{"compound": "InSe", "system": "sheet", "method": "DFT (LDA)", "calculated direct band gap [eV]": 1.566}
{"compound": "Bi2 Se2 Te1", "system": "two-dimensional crystal, parallel bilayer, Se-on-Te stacking", "method": "DFT (LDA)", "valence band maximum below the vacuum level [eV]": 5.81}
{"compound": "InBNSb", "space_group": "R3m", "method": "DFT-PBEsol", "atomic volume [Å³ per atom]": 17.1}
{"compound": "WZ InP", "method": "DFT-PBEsol", "direction-averaged hole mass m_h (harmonic mean) [m_e]": 0.095, "measured": "InP (P63mc): hole mass = 0.81 m_e (nanostructure, along c, magneto-photoluminescence up to 29 T)"}
{"compound": "Ag1 Pt1", "space_group": "P4/mmm, No. 123", "system": "superlattice with 1/1 periodicity", "method": "DFT (LDA)", "remark": "doubtful", "mean density of states in a window of roughly ±0.4 eV centred on E_F [states/eV per atom]": 0.694}
{"compound": "C4 La1 Ni2 Y1", "space_group": "Pmm2, No. 25", "system": "superlattice with 1/1 periodicity", "method": "DFT (LDA)", "mean density of states in a window of roughly ±0.4 eV centred on E_F [states/eV per atom]": 0.376}
{"compound": "Al1 B1 P4 Sc2", "space_group": "Pm, No. 6", "method": "DFT-PBE", "atomic volume [Å³ per atom]": 19.6}
{"compound": "Ba2 Br1 F2 I1", "space_group": "P4mm, No. 99", "system": "superlattice with 1/1 periodicity", "method": "DFT-r2SCAN", "direction-averaged optical dielectric constant": 3.230, "directionally averaged long-wavelength refractive index": 1.797, "refractive index difference n_e − n_o": -0.037}
{"compound": "Ba1 Ni2 P2", "space_group": "I4/mmm, No. 139", "method": "DFT-r2SCAN", "remark": "doubtful: it includes the strain energy of another functional's geometry", "formation energy per atom [eV atom⁻¹]": -0.87}
{"compound": "Ru2RhNiAl4", "space_group": "Pmm2", "method": "DFT (LDA)", "mean density of states in a window of roughly ±0.4 eV centred on E_F [states/eV per atom]": 0.319}
{"compound": "La2MnCoSiGe", "space_group": "Pm", "system": "2 + 2 superlattice", "method": "SevenNet-l3i5 (machine-learned potential)", "incompressibility [GPa]": 54}
{"compound": "ordered Cd0.5Hg0.5S0.75Se0.25", "space_group": "Amm2, No. 38", "system": "superlattice with 1/1 periodicity", "method": "Stillinger-Weber (force field)", "incompressibility [GPa]": 61}
{"compound": "Br2 Co1", "system": "two-dimensional crystal, parallel bilayer, Br-on-Co stacking", "method": "vdW-DF2", "largest single-site spin moment (m_max) [Bohr magnetons]": 2.504, "adhesion energy between the two layers [J/m^2]": 0.272}
{"compound": "ordered In0.5Ga0.5AlO3", "space_group": "Pm, No. 6", "system": "superlattice with 2/2 periodicity", "method": "DFT-PBEsol", "remark": "doubtful", "direction-averaged hole mass m_h (harmonic mean) [m_e]": 4.579}
{"compound": "As1 Mg1 P1 V1", "space_group": "P-6m2, No. 187", "system": "superlattice with 2/2 periodicity", "method": "DFT-PBEsol", "net spin moment [Bohr magnetons per atom]": 0.15}
{"compound": "ordered Zr0.5Ti0.5TaW", "space_group": "Pmna, No. 53", "system": "superlattice with 2/2 periodicity", "method": "EAM (force field)", "atomic volume [Å³ per atom]": 18.8}
{"compound": "ordered Sc0.5Al0.5BN2", "space_group": "P3m1, No. 156", "system": "superlattice with 1/1 periodicity", "method": "DFT-r2SCAN", "direction-averaged hole mass m_h (harmonic mean) [m_e]": 0.821}
{"compound": "Mo1 S2", "system": "two-dimensional crystal, 2L, θ = 180°, S atop S", "method": "PET-MAD-S 1.6+D3(BJ) (machine-learned potential)", "adhesion energy between the two layers [J/m^2]": 0.275}
{"compound": "CoNi2Cu", "space_group": "P3m1", "method": "PET-OMat-S (machine-learned potential)", "stiffness matrix element C44 [GPa]": 57.40, "Hill-averaged Poisson ratio": 0.322, "longitudinal wave velocity of the polycrystalline aggregate [km/s]": 5.651, "v_t (polycrystal) [km/s]": 2.893, "elastic Debye temperature θ_D [K]": 433.3}
{"compound": "Pd", "space_group": "Fm-3m", "method": "DFT-r2SCAN", "remark": "doubtful", "mean density of states in a window of roughly ±0.4 eV centred on E_F [states/eV per atom]": 1.621}
{"compound": "VS2", "system": "sheet, two layers, turned 180°, S over a hollow", "method": "DFT (LDA)", "remark": "doubtful", "vacuum work function [eV]": 6.30}
{"compound": "ordered Cs0.5Rb0.5CuS2", "space_group": "Amm2, No. 38", "system": "superlattice with 1/1 periodicity", "method": "DFT-r2SCAN", "electron band mass [m_e]": 0.86}
{"compound": "Nb2AlC MAX phase", "space_group": "P63/mmc", "method": "DFT-PBE", "formation energy per atom [eV atom⁻¹]": -0.60}
{"compound": "C2 Nb2 S2 Sb1 Ta1", "space_group": "Pmn21, No. 31", "system": "superlattice with 2/2 periodicity", "method": "SevenNet-0 (machine-learned potential)", "formation energy per atom [eV atom⁻¹]": -0.21}
{"compound": "Cd1 F2", "system": "two-dimensional crystal, bilayer, 0° twist, F atop F", "method": "DFT-HSE06", "valence band maximum below the vacuum level [eV]": 10.37}
{"compound": "Ge2 W1", "space_group": "I4/mmm, No. 139", "method": "r2SCAN+D3(BJ)", "mean density of states in a window of roughly ±0.4 eV centred on E_F [states/eV per atom]": 0.216}
{"compound": "Cd1 Cl2", "system": "two-dimensional crystal, parallel bilayer, Cl-on-Cd stacking", "method": "PBE+D3(BJ)", "valence band maximum below the vacuum level [eV]": 7.98}
{"compound": "wurtzite GaP", "space_group": "P63mc, No. 186", "method": "MACE-MPA-0 (machine-learned potential)", "atomic volume [Å³ per atom]": 21.0, "measured": "GaP (F-43m): volume = 20.24 Å³/atom (diffraction)"}
{"compound": "Co1 Te2", "system": "two-dimensional crystal, 2L, θ = 180°, Te atop Te", "method": "MS2", "mean density of states in a window of roughly ±0.2 eV centred on E_F [states/eV per atom]": 0.433}
{"compound": "Sb2 Se2 Te1", "system": "two-dimensional crystal, bilayer, 0° twist, Se atop Se", "method": "DFT-r2SCAN", "remark": "doubtful", "CBM depth below vacuum [eV]": 4.14}
{"compound": "Ga1 Sb1", "method": "AM05", "remark": "doubtful", "Vickers hardness (empirical model) [GPa]": 4.586, "longitudinal wave velocity of the polycrystalline aggregate [km/s]": 4.078, "v_t (polycrystal) [km/s]": 2.365, "elastic Debye temperature θ_D [K]": 253.5, "measured": "Knoop hardness = 4.48 GPa (sphalerite, varies by 0.27 GPa with indenter orientation), longitudinal speed of sound = 4.3 km/s, transverse speed of sound = 2.52 km/s, Debye temperature = 269 K"}
{"compound": "ordered Be4CuMg0.5Cd0.5", "space_group": "P-4m2, No. 115", "system": "superlattice with 2/2 periodicity", "method": "DFT-PBE", "atomic volume [Å³ per atom]": 10.4}